DFT results

At the SOGGA level, BaSr5SSe3Te2 (Cm) (uniaxially strained by -2.4% along [100]) shows a volume per atom of 31.4 Å^3/atom.

At the DFT-PBEsol level, SrMg2NSb (P4/mmm) shows a volume per atom of 20.2 Å^3/atom.

According to TM, BaSr2Ca2O5 (C2/m) has a volume per atom of 16.7 Å^3/atom.

At the vdW-DF2 level, MgMoSe4 (P2/c) shows a volume per atom of 25.8 Å^3/atom.

According to vdW-DF3-opt1, Hf5BN4 (I4/m) (under an applied pressure of 6 GPa) has a volume per atom of 11.7 Å^3/atom.

At the r2SCAN+SOC level, Au3Cu5 (Cmmm) (under an applied pressure of 12 GPa) shows a volume per atom of 12.9 Å^3/atom.

According to DFT (r2SCAN), Ta2Nb2AsN3 (Pmm2) has a volume per atom of 12.4 Å^3/atom.

According to r2SCAN+SOC, Ca2La2Zn (Cmcm) has a volume per atom of 34.0 Å^3/atom.

At the MACE-MPA-0 (machine-learned potential) level, Sn6S5Se (P-3m1) shows a volume per atom of 25.6 Å^3/atom.

At the PET-OMAD-S (machine-learned potential) level, Ca6Se3TeS2 (C2/m) shows a volume per atom of 25.2 Å^3/atom.

According to vdW-DF3-opt1, Bi2Se2Te (Cm) has a volume per atom of 30.1 Å^3/atom. Measurements on Bi2Se2Te (R-3m) find a volume of 29.43 Å³/atom (diffraction).

At the hybrid DFT (HSE06) level, LaPdSi (P-6m2) shows a volume per atom of 22.5 Å^3/atom.

At the DFT-PBEsol level, Pb2CGe (P3m1) shows a volume per atom of 24.5 Å^3/atom.

According to r2SCAN+SOC, Cu4TiTe2S2 (Fmm2) has a volume per atom of 20.4 Å^3/atom.

According to SevenNet-l3i5 (machine-learned potential), BaLaZn2Si2 (P-3m1) has a volume per atom of 24.7 Å^3/atom.

According to r2SCAN+D3(BJ), Ge2SSe3 (Cm) (-2.4% biaxial strain in the (001) plane) has a volume per atom of 27.4 Å^3/atom.